Calculated properties

Crystal & Symmetry & Method & Remark & Calculated bandgap [eV] & measured \\
\hline
Er2Mn2O7 & Fd-3m & HSE06 & 4f levels left out & 2.69 & - \\
CaCl$_6$Np & No. 148 & r²SCAN+rVV10 & - & 1.76 & - \\
C6H2N2S2 & P-1 & HSE06 & - & 2.90 & - \\
La2Fe2In & Immm & r²SCAN & - & 0.00 & - \\
DyO$_6$RhSr$_3$ & No. 167 & GW (G0W0@r²SCAN) & 4f levels left out & 4.24 & - \\
CdNpO4 & Cmmm & HSE06 & - & 3.26 & - \\
F$_5$NpRb & No. 15 & HSE06 & - & 4.11 & - \\
Sc2GeO5 & C2/c & HSE06 & - & 6.18 & - \\
In$_3$O$_7$Ta & No. 2 & HSE06 & - & 3.10 & - \\
F$_6$KMg$_2$Tl & No. 123 & HSE06 & - & 5.83 & - \\
Au$_2$Cu$_6$Zn$_3$ & No. 2 & r²SCAN & - & 0.00 & - \\
C12H18Cd3N12O2S4 & P-1 & r²SCAN+rVV10 & - & 3.81 & - \\
GdCu2InO4 & P-3m1 & HSE06 & - & 1.83 & - \\
La3Y2NbN6 & C2/m & r²SCAN & - & 0.00 & - \\
AlCrHf & No. 74 & r²SCAN & - & 0.00 & - \\
AsCd$_2$Cs$_2$P & No. 99 & HSE06 & - & 0.93 & - \\
IrO$_4$Sr & No. 36 & r²SCAN & - & 0.30 & - \\
CsCuNiCl6 & C2 & r²SCAN+U+rVV10 & - & 0.36 & - \\
monoclinic rhenium(IV) oxide & No. 14 & r²SCAN & - & 0.00 & - \\
PaSbSe$_4$ & No. 12 & HSE06 & - & 1.52 & - \\
MoPd$_4$Rh & No. 10 & r²SCAN & - & 0.00 & - \\
C$_6$H$_8$N$_2$O$_2$S$_2$ & No. 14 & HSE06 & - & 3.96 & - \\
Ta3Sb & P4/mmm & r²SCAN & - & 0.00 & Ta3Sb (Pm-3n): band gap = 0 eV (a metal, no gap) \\
NpGe2F8 & C2/m & HSE06 & - & 2.98 & - \\
Se$_3$SnTi & No. 62 & HSE06 & - & 0.60 & - \\
CsNi(CN)2Br & I4/mmm & HSE06 & - & 3.64 & - \\
barium hexafluorophosphate & No. 115 & HSE06 & - & 10.10 & - \\
O$_7$PbTi$_3$ & No. 11 & HSE06 & - & 3.32 & - \\
gadolinium hydride oxide & No. 216 & r²SCAN & - & 3.54 & - \\
BeBr$_4$Cd & No. 112 & HSE06 & - & 4.35 & - \\
AtGaNiO$_6$ & No. 163 & HSE06 & - & 1.80 & - \\
Rh2PtSn2 & Cmc21 & HSE06 & - & 0.00 & - \\